compound; symmetry; case; method; ΔEf [eV/atom]; measured
NaBiNi2O6; P312; -; r2SCAN; -1.1; -
Cs2PbSn; C2/c; -; r2SCAN+rVV10; -0.4; -
Rb2O2; Cmce; -; r2SCAN; -1.1; Rb2O2 (Immm): formation enthalpy = -472 kJ/mol (298 K)
CsCoS2; Cmcm; -; r2SCAN; -0.8; -
cubic perovskite RbCaF3; -; -; r2SCAN0; -3.8; -
TeO3; R-3c; -; r2SCAN; -0.9; formation enthalpy = -348 kJ/mol (298 K)
Ba2YTi3O8; P4/mmm; -; r2SCAN; -3.3; -
MnFe2GaO4(OH)4; P21; -; r2SCAN; -1.6; -
2H-AuAlO2; P63/mmc; -; r2SCAN+rVV10; -2.1; -
Bi2Se2S; Pnma; -; r2SCAN+rVV10; -0.4; -
La2SI2; R-3m; -; r2SCAN+rVV10; -2.0; -
LiNiSnO4; Imma; -; r2SCAN; -1.6; -
Ba3CaAu2Bi2; Pn-3m; without spin polarization; r2SCAN+rVV10; -0.9; -
PtCOI2; P-1; -; r2SCAN+rVV10; -0.4; -
NiCr2SiO6; P-1; -; r2SCAN+U; -2.3; -
UTa5Si3; Fmmm; -; PBE; -0.4; -
YPtSi; Pnma; without spin polarization; PBE; -1.2; -
CsRbCN2; P-3m1; -; r2SCAN; -0.5; -
MgFe2SiN4; Pmn21; -; r2SCAN; -0.7; -
PrTiO2N; Pna21; -; PBE; -2.6; -
Ga2SnAs2Se; R3m; -; r2SCAN; -0.4; -
Rb2KCuCl6; P21/c; -; r2SCAN+rVV10; -1.6; -
YPtIn; Pnma; -; r2SCAN; -1.1; -
Li2TlCuO3; P3m1; -; r2SCAN; -1.2; -
Cu2MnGeSe4; Pmn21; -; r2SCAN; -0.5; -
C4N4S4; C2/m; -; HSE06+D3; 0.3; -
NaLiNi2O4; C2/m; -; r2SCAN+U; -1.4; -
C15 CaNi2; Fd-3m; -; r2SCAN; -0.1; -
CaFeON; C2; -; r2SCAN; -1.4; -
Sc6Ni5Al7; P-6; -; PBE; -0.6; -
LaCO; C2/m; -; r2SCAN; -2.1; formation enthalpy = -1339 kJ/mol for La2O2C2 (CO equilibrium pressure over La2O3 + C)
CaSnBr4; P21/m; -; r2SCAN+rVV10; -1.5; -